First-principles data

formula & space group & system & functional & remark & result & expt. \\
\hline
MnSiO4 & P2_13 & - & r²SCAN & - & largest atomic spin magnetic moment 2.980 Bohr magnetons & - \\
rock-salt ZrC & - & +3% axial strain in the [001] direction & GGA-PBE & - & ρ_calc 6.435 g cm⁻³; nearest-neighbor distance averaged over all atoms 2.343 angstrom; distance from carbon to the closest atom in its first coordination shell 2.343 angstrom; maximum first-shell bond length around carbon 2.426 angstrom; average lateral strain -0.513 % & unstrained ZrC (NaCl type, Fm-3m): density = 6.63 g/cm³ (theoretical density) \\
Mo2RuCuAl8 & Pmm2 & (001) biaxial strain, ε = +2% & PET-OMAD-S (machine-learned potential) & - & strain-induced change in total energy 12.14 meV atom⁻¹; ⟨σ∥⟩ (tension positive) 5.344 GPa & - \\
CsKPb2Br6 & P4/mmm & - & PET-OMAD-S (machine-learned potential) & without LO-TO splitting & top zone-centre optical mode 160 1/cm & - \\
TiSnS4 & Imma & at a pressure of 3 GPa & SevenNet-l3i5 (machine-learned potential) & - & mean atomic volume 21.2 Å³/atom & - \\
Zr4Cu4HgGe & Cmmm & (010) biaxial strain, ε = -1% & GGA-PBEsol & - & unit-cell edge length a 4.103 angstrom; cell length b 13.23 angstrom; unit-cell edge length c 6.092 angstrom; ρ_calc 8.963 g cm⁻³; nearest-neighbor distance averaged over all atoms 2.599 angstrom; distance from zirconium to the closest atom in its first coordination shell 2.736 angstrom & - \\
NbW2CN2 & P-6m2 & - & PET-OMAD-S (machine-learned potential) & - & mean atomic volume 10.4 Å³/atom & - \\
MnSb2F12 & P-1 & - & r²SCAN+rVV10 & - & formation energy from the elements -2.63 eV per atom & - \\
In3Ga2N4As & Imm2 & - & PET-OMat-S (machine-learned potential) & - & formation energy from the elements -0.05 eV per atom & - \\
SrPbTi2O6 & P4/mmm & (001) biaxial strain, ε = -2% & r²SCAN & - & directional harmonic mean hole mass ⟨1/mh*⟩⁻¹ 0.781 m_0; strain-induced change in total energy 12.32 meV atom⁻¹; ⟨σ∥⟩ (tension positive) -8.210 GPa & - \\
BaCaTi2O6 & P4/mmm & -1.2% biaxial strain in the (110) plane & LDA & - & calculated energy gap 1.80 eV & - \\
TiMoN2 & P-6m2 & - & GGA-PBEsol & - & formation energy from the elements -1.24 eV per atom & - \\
Li4Mn3NiO8 & R-3m & - & GGA-PBEsol & not the ground state & formation energy from the elements -1.81 eV per atom & - \\
CsCoCl3 & R-3m & - & GGA-PBEsol & not the ground state & mean atomic volume 24.7 Å³/atom & CsCoCl3 (P63/mmc): volume = 27.09 Å³/atom (diffraction) \\
CoNiSi4 & R-3m & (10-10) biaxial strain, ε = +1% & GGA-PBEsol & - & perpendicular strain ε⊥ along the (10-10) normal -0.796 % & - \\
Ni4SiGe3 & Pm & - & r²SCAN & - & near-Fermi-level density of states (DOS, window half-width ≈ 0.2 eV) 0.249 states/eV per atom & - \\